Measurements on CaV2O6 (C2/m) find a = 10.063, b = 3.674, c = 7.04 Å (powder, synchrotron X-ray diffraction, on the paper's own axes). Within PBE+U, calcium metavanadate [C2/m] (remark: it relaxed far from the starting structure) is found to have a lattice constant a of 10.852 Å, a lattice constant b of 3.666 Å, a lattice constant c of 7.217 Å and a cell angle β of 100.64 degrees.